Computed values

Task: estimate the MS-PBEl result for C2N2S3 [Pnma].
Answer: mean electron effective mass 0.87 electron masses

Task: estimate the r²SCAN result for Ni4HfS4 [I-42m].
Answer: bulk modulus 110 GPa

Task: estimate the r²SCAN+D4 result for Li12As2BiP [Imm2] (-3.6% uniaxial strain along [010]) (remark: doubtful).
Answer: hole mass (harmonic mean over directions) 0.448 m_e

Task: estimate the TPSS result for InHf4C2Sb [P-6m2] (under 5 GPa pressure).
Answer: calculated band gap 0.00 eV

Q: What does GGA-PBEsol give for Ti2Ba3O7 [Imm2] ((010) plane strained biaxially by -2%)?
A: The volume is 13.7 Å³ per atom.

Task: estimate the HSE result for Ni2RhW [P4/mmm].
Answer: bulk modulus 281 GPa

Q: What does DD-RSH-CAM give for Al2Ga2NP3 [Cm] ((100) plane strained biaxially by +2%)?
A: The calculated smallest direct gap is 1.241 eV.

Task: estimate the GGA-PBEsol result for ordered Ca3Mo0.5W1.5O9 [R3].
Answer: calculated band gap 3.07 eV

Task: estimate the MS0 result for Pd4MnSc5 [P4/mmm] (antiferromagnetic order between adjacent (001) planes).
Answer: calculated band gap 0.00 eV

Q: What does optB88-vdW give for AlGaZnS4 [I-4]?
A: The calculated smallest direct gap is 3.077 eV.

Q: What does GGA-PBEsol give for Nb3CrAl2Ge2 [P3m1] (remark: not the ground state)?
A: The lowest optical phonon at the zone centre (negative if imaginary) is 33.51 cm⁻¹.

Task: estimate the rev-vdW-DF2 result for Bi2CuLiO2S2 [P-4m2].
Answer: formation energy -1.06 eV per atom

Q: What does GGA-PBEsol give for MnTe [I-4m2]?
A: The net magnetic moment is 0.00 μB per atom.

Task: estimate the MACE-MPA-0 (machine-learned potential) result for CrN [I4/mmm] (-3% uniaxial strain along [100]).
Answer: volume 8.6 Å³ per atom
When unstrained CrN (Fm-3m) is measured, the volume is 8.92 Å³/atom (diffraction).

Task: estimate the GGA-PBEsol result for Sn2Ni3Cu3 [Pm] ((010) plane strained biaxially by -2.4%).
Answer: density of states within about 0.2 eV of the Fermi level 0.451 states/eV per atom, energy relative to the unstrained cell 13.22 meV/atom and mean in-plane stress, positive in tension -7.054 GPa

Task: estimate the HSE result for Zn7W [Fm-3m].
Answer: density of states within about 0.2 eV of the Fermi level 0.185 states/eV per atom